When GdZn (Pm-3m) is measured, the saturation moment per atom is 3.68 μB (CsCl-type cubic, 5 K, SQUID magnetometry). Within r2SCAN, cubic GdZn [Pm-3m] is found to have a largest atomic moment of 7.29 μB, a magnetisation of 1.96 T, a size of the spin polarisation at Fermi level of 12 % and a lead of parallel spins over the best other order of 34 meV per magnetic atom.
monoclinic Rb<sub>2</sub>GeS<sub>3</sub> [C2/m] was studied in Boltzmann equation in the hybrid HSE06, where its mean width of the phonons, as a share of their frequency, in HSE06 at 300 K equals 8.3 %.
Within DD-RSH-CAM with spin-orbit coupling, Cd4TeSeS2 [I-42m] is found to have a theoretical band gap of 1.87 eV.
Within r2SCAN+rVV10, trigonal Cs<sub>2</sub>Ga<sub>6</sub>Ge<sub>3</sub>Te<sub>14</sub>(20-21) [P-3m1] is found to have a surface energy of 0.39 J/m².
In experiments on Ca2GeO4 (Pnma), the density is 3.53 g/cm³ (γ, olivine type). Ca2GeO4 [Pnma] was studied in PBE0, where its theoretical least direct gap equals 6.31 eV, its theoretical band gap with spin-orbit coupling equals 6.21 eV, its density equals 3.55 g/cm³ and its energy above competing phases equals -43 meV/atom.
Within r2SCAN, tetragonal Sr<sub>2</sub>Sc<sub>2</sub>Ge<sub>2</sub>O [I4/mmm] is found to have a bulk modulus of 62 GPa.
Within r2SCAN, CrB-type ScSi is found to have a ratio of the second-greatest to the greatest of the three principal plasma energies of 0.50, a share of sunlight that a flat surface absorbs of 50 %, a transmittance of daylight through a film 10 nm thick of 32 %, a plasmonic quality −ε1/ε2 at 633 nm of 0.00, a reflectance at 633 nm of 41 % and a contrast of the reflectance between polarisations at 633 nm of 7 points.
cubic CoBe<sub>2</sub>(210) [Fd-3m] was studied in r2SCAN, where its work function equals 4.43 eV.
orthorhombic NbV<sub>2</sub>S [Cmcm] was studied in r2SCAN+DMFT at 600 K with a fixed double counting, where its resistivity's change with a tenth of the assumed scattering rate equals 83 %.
Within HSE06 with spin-orbit coupling, orthorhombic Mg<sub>2</sub>TaN<sub>3</sub> [Cmc2<sub>1</sub>] is found to have a density-of-states mass of the n side's electrons of 1.23 mₑ and a theoretical excess of its least direct gap over that gap of 0.17 eV.
orthorhombic PdSnSe<sub>2</sub> [Imma] was studied in r2SCAN+rVV10, where its net magnetic moment equals 0.00 μB per atom.
Ti2Ni-type Mg<sub>2</sub>Pd was studied in G₀W₀@r2SCAN, where its lifetime of electrons at 2 eV by G0W0 equals 8.2 fs, its inelastic mean free path of electrons at 2 eV by G0W0 equals 4.6 nm, its inelastic mean free path of electrons at 5 eV by G0W0 equals 1.1 nm, its lifetime of holes at 2 eV by G0W0 equals 9.7 fs and its inelastic mean free path of holes at 2 eV by G0W0 equals 2.7 nm.
tetragonal CsLa<sub>2</sub>Ti<sub>2</sub>NbO<sub>10</sub> [P4mm] was studied in r2SCAN, where its volume equals 14.5 Å³ per atom.
cubic PtAg<sub>3</sub> [Pm-3m] was studied in r2SCAN (remark: with spin-orbit coupling), where its energy above competing phases equals 37 meV/atom.
AlGeO3 [P-31m] was studied in Boltzmann equation in r2SCAN, where its share of the lattice thermal conductivity that is tunnelling between modes at 300 K by the Boltzmann equation in r2SCAN equals 1.26 %, its ratio of the best direction's lattice thermal conductivity to the worst's at 300 K by the Boltzmann equation in r2SCAN equals 1.53, its lattice thermal conductivity in its worst direction at 300 K by the Boltzmann equation in r2SCAN equals 33.17 W/(m K), its mean width of the phonons, as a share of their frequency, at 300 K by the Boltzmann equation in r2SCAN equals 0.59 % and its mean lattice thermal conductivity in r2SCAN at 300 K equals 44.8 W/(m K).
Al2GeSe [I-42d] was studied in r2SCAN, where its lattice thermal conductivity in its best direction at 300 K by the Boltzmann equation in r2SCAN equals 23.03 W/(m K) and its rise in the lattice thermal conductivity in r2SCAN at 300 K with one isotope of each element equals 6.39 %.
When BaCu3O4 (Cmmm) is measured, the volume is 14.80 Å³/atom (diffraction). Within r2SCAN+U, cubic BaCu<sub>3</sub>O<sub>4</sub> [Pm-3n] is found to have a volume of 12.6 Å³ per atom.
cubic SrCa<sub>3</sub>O<sub>4</sub> [Pm-3m] was studied in HSE06, where its formation energy equals -2.90 eV per atom.
Within r2SCAN, tetragonal Mg<sub>2</sub>Mn<sub>6</sub>CN [P4/mmm] is found to have a bulk modulus of 101 GPa.
Within Meep, on r2SCAN+rVV10 with the gap of HSE06, monoclinic Cu<sub>2</sub>CdSnTe<sub>2</sub>S<sub>2</sub> [C2] is found to have a wire-grid extinction ratio at 365 nm of 15.3 dB and a wire-grid transmittance at 365 nm of 74 %.
hexagonal ZrN [P6<sub>3</sub>/mmc] (element: Zr) was studied in r2SCAN, where its mean screening shift of Zr 3d5/2 equals 0.38 eV.
Within r2SCAN+rVV10, monoclinic CsTlSiS<sub>3</sub> [C2/m] is found to have a theoretical band gap of 2.94 eV.
hollandite-type KIr<sub>4</sub>O<sub>8</sub> [I4/m] was studied in r2SCAN (remark: the magnetic order is undecided), where its largest atomic moment equals 0.34 μB, its magnetisation equals 0.22 T, its size of the spin polarisation at Fermi level equals 72 % and its lead of parallel spins over the best other order equals 1 meV per magnetic atom.
BeHgTe2 [I-42d] (temperature: 600, carriers: electrons, doping: 19) was studied in r2SCAN's bands with HSE06's correction to the gap (with spin-orbit coupling), where its theoretical band gap with spin-orbit coupling equals 1.60 eV.